Calculated properties

Calculations on HfTiZr2O8 [P-42m] (-1.5% uniaxial strain along [001]) with PBEsol yield a mean atomic volume of 10.6 Å³/atom.

With GFN1-xTB (tight binding), we obtain for Ga₂AlP₃ [I4̄m2, tetragonal] a mean atomic volume of 22.1 Å³/atom.

Calculations on SnSi₇ [Cm, monoclinic] (uniaxial [100] strain of +4.5%) with r²SCAN yield a mean atomic volume of 22.2 Å³/atom.

With PET-OMat-S (machine-learned potential), we obtain for LaLuAl₂O₆ [I4̄2m, tetragonal] (biaxial ε∥ = -2.4%, (100) plane) a mean atomic volume of 10.3 Å³/atom.

With PBE, we obtain for Mn₂PCl [Cm, monoclinic] a mean atomic volume of 18.8 Å³/atom.

With r²SCAN, we obtain for NiTi [P21/m] (-3% biaxial strain in the (010) plane) a mean atomic volume of 13.1 Å³/atom. As measured, unstrained NiTi (P21/m) has a volume of 13.73 Å³/atom (diffraction).

Calculations on Al2AsSb [P3m1] with WC yield a mean atomic volume of 25.9 Å³/atom.

With r²SCAN+rVV10, we obtain for lithium calcium germanate (Li₂CaGeO₄) [I4̄2m, tetragonal] (biaxial ε∥ = -1.5%, (001) plane) a mean atomic volume of 10.7 Å³/atom. In experiments on unstrained Li2CaGeO4 (I-42m), the volume is 10.89 Å³/atom (diffraction).

Calculations on Cu₂InGaO₄ [C2/m, monoclinic] (5 GPa) with r²SCAN yield a mean atomic volume of 11.9 Å³/atom.

Calculations on NbWC [P3m1] (-0.5% uniaxial strain along [11-20]) with PBEsol yield a mean atomic volume of 13.0 Å³/atom.

Calculations on Sc₃RuIr₂P₃ [Amm2, orthorhombic] (biaxial ε∥ = -2%, (010) plane) with LDA yield a mean atomic volume of 14.1 Å³/atom.

Calculations on Si5Ge2Sn3 [Cm] (+3% biaxial strain in the (001) plane) with GFN1-xTB (tight binding) yield a mean atomic volume of 25.9 Å³/atom.

With GFN1-xTB (tight binding), we obtain for Ga₄N₃P [Imm2, orthorhombic] a mean atomic volume of 15.4 Å³/atom.

With PBEsol, we obtain for manganese selenide (MnSe) [P6₃/mmc, hexagonal] (8 GPa) (remark: not the ground state) a mean atomic volume of 15.1 Å³/atom. In the lab, MnSe (P63mc) at ambient pressure shows a volume of 24.70 Å³/atom (diffraction).

Calculations on TaNbP₂ [Imm2, orthorhombic] with LDA yield a mean atomic volume of 15.3 Å³/atom.

With r²SCAN, we obtain for Mo₂Rh₂Cu [I4mm, tetragonal] a mean atomic volume of 14.0 Å³/atom.

Calculations on HfTiNb2N4 [P2/m] (-2% uniaxial strain along [010]) with PBEsol yield a mean atomic volume of 10.3 Å³/atom.

With PBE, we obtain for TaNb5Mo6Al4 [C2] a mean atomic volume of 16.4 Å³/atom.

Calculations on CrAsO4 [I-4] with PBE yield a mean atomic volume of 17.5 Å³/atom.

Calculations on ZnHgSeTe [Pmm2, orthorhombic] with LDA yield a mean atomic volume of 27.6 Å³/atom.

With PET-OMat-S (machine-learned potential), we obtain for ZrTi3Si2Ge2 [Pm] a mean atomic volume of 16.3 Å³/atom.

Calculations on CoCu [R3̄m, rhombohedral] with PBE yield a mean atomic volume of 11.4 Å³/atom.

Calculations on SrPbZrHfO₆ [Pm, monoclinic] with PBE yield a mean atomic volume of 14.6 Å³/atom.

With MACE-MPA-0 (machine-learned potential), we obtain for CoNi3Si8 [Cmmm] (-1.5% uniaxial strain along [001]) a mean atomic volume of 13.2 Å³/atom.